Computed values

r2SCAN run on Sc2SbSe in Pnma, no. 62 (remark: metallic, and in good metals electrons carry most of the heat) finished: K/μ = 1.62, longitudinal sound velocity v_L = 5.20 km s⁻¹, transverse speed of sound = 3.03 km s⁻¹, average speed of sound = 3.36 km s⁻¹, Debye characteristic temperature = 349 K, minimum lattice thermal conductivity κ_min = 0.77 W/mK
r2SCAN run on CaNi5Ge2 in Immm, no. 71 (remark: metallic, and in good metals electrons carry most of the heat) finished: K/μ = 2.15, longitudinal sound velocity v_L = 5.50 km s⁻¹, transverse speed of sound = 2.95 km s⁻¹, average speed of sound = 3.29 km s⁻¹, Debye characteristic temperature = 408 K, minimum lattice thermal conductivity κ_min = 1.1 W/mK
r2SCAN run on LaNiIrAl5 in Imm2, no. 44 (remark: metallic, and in good metals electrons carry most of the heat) finished: K/μ = 1.70, longitudinal sound velocity v_L = 5.46 km s⁻¹, transverse speed of sound = 3.13 km s⁻¹, average speed of sound = 3.48 km s⁻¹, Debye characteristic temperature = 397 K, minimum lattice thermal conductivity κ_min = 0.96 W/mK
r2SCAN run on YHfNi in P4/nmm, no. 129 (remark: metallic, and in good metals electrons carry most of the heat) finished: K/μ = 2.52, longitudinal sound velocity v_L = 4.07 km s⁻¹, transverse speed of sound = 2.07 km s⁻¹, average speed of sound = 2.32 km s⁻¹, Debye characteristic temperature = 249 K, minimum lattice thermal conductivity κ_min = 0.59 W/mK
r2SCAN run on W2MoCoB3 in Cmcm, no. 63 (remark: metallic, and in good metals electrons carry most of the heat) finished: K/μ = 1.61, longitudinal sound velocity v_L = 7.04 km s⁻¹, transverse speed of sound = 4.11 km s⁻¹, average speed of sound = 4.56 km s⁻¹, Debye characteristic temperature = 626 K, minimum lattice thermal conductivity κ_min = 1.8 W/mK
r2SCAN run on Mn2CoSi in Pmmm, no. 47 (remark: metallic, and in good metals electrons carry most of the heat) finished: K/μ = 1.33, longitudinal sound velocity v_L = 6.17 km s⁻¹, transverse speed of sound = 3.78 km s⁻¹, average speed of sound = 4.17 km s⁻¹, Debye characteristic temperature = 545 K, minimum lattice thermal conductivity κ_min = 1.5 W/mK
r2SCAN run on Ti4Al2CN in P-3m1, no. 164 (remark: metallic, and in good metals electrons carry most of the heat) finished: K/μ = 1.27, longitudinal sound velocity v_L = 8.72 km s⁻¹, transverse speed of sound = 5.41 km s⁻¹, average speed of sound = 5.96 km s⁻¹, Debye characteristic temperature = 746 K, minimum lattice thermal conductivity κ_min = 1.9 W/mK; vs measured: Ti2AlC0.5N0.5 (alloy, 211 MAX phase, P63/mmc): transverse speed of sound = 5407 m/s; Ti2AlC0.5N0.5 (alloy, P63/mmc): longitudinal speed of sound = 8.67 km/s (99.5% dense, resonant ultrasound spectroscopy), Debye temperature = 724 K (calorimetric, low-temperature specific heat)
r2SCAN run on Zr2FeRh in P4/mmm, no. 123 (remark: metallic, and in good metals electrons carry most of the heat) finished: K/μ = 3.03, longitudinal sound velocity v_L = 5.10 km s⁻¹, transverse speed of sound = 2.44 km s⁻¹, average speed of sound = 2.74 km s⁻¹, Debye characteristic temperature = 317 K, minimum lattice thermal conductivity κ_min = 0.84 W/mK
r2SCAN run on ZrCoRhGa in F-43m (remark: metallic, and in good metals electrons carry most of the heat) finished: K/μ = 2.53, longitudinal sound velocity v_L = 5.45 km s⁻¹, transverse speed of sound = 2.77 km s⁻¹, average speed of sound = 3.10 km s⁻¹, Debye characteristic temperature = 376 K, minimum lattice thermal conductivity κ_min = 1.0 W/mK
r2SCAN run on Sr2PtSn2 in C2/m, no. 12 (remark: metallic, and in good metals electrons carry most of the heat) finished: K/μ = 1.93, longitudinal sound velocity v_L = 3.49 km s⁻¹, transverse speed of sound = 1.93 km s⁻¹, average speed of sound = 2.15 km s⁻¹, Debye characteristic temperature = 209 K, minimum lattice thermal conductivity κ_min = 0.44 W/mK
r2SCAN run on MgGaSn in I4mm, no. 107 (remark: metallic, and in good metals electrons carry most of the heat) finished: K/μ = 6.63, longitudinal sound velocity v_L = 3.37 km s⁻¹, transverse speed of sound = 1.20 km s⁻¹, average speed of sound = 1.36 km s⁻¹, Debye characteristic temperature = 145 K, minimum lattice thermal conductivity κ_min = 0.41 W/mK
r2SCAN run on ScRuSb2 in P4/nmm (remark: metallic, and in good metals electrons carry most of the heat) finished: K/μ = 2.16, longitudinal sound velocity v_L = 4.40 km s⁻¹, transverse speed of sound = 2.35 km s⁻¹, average speed of sound = 2.63 km s⁻¹, Debye characteristic temperature = 283 K, minimum lattice thermal conductivity κ_min = 0.66 W/mK